YMnGe (Pnma): theory against experiment

### Volume
| source | value | notes |
|---|---|---|
| PBE | 19.39 Å³/atom | calculated |
| r2SCAN | 20.02 Å³/atom | calculated |
| r2SCAN+rVV10 | 19.79 Å³/atom | calculated |
| experiment | 19.69 Å³/atom | diffraction |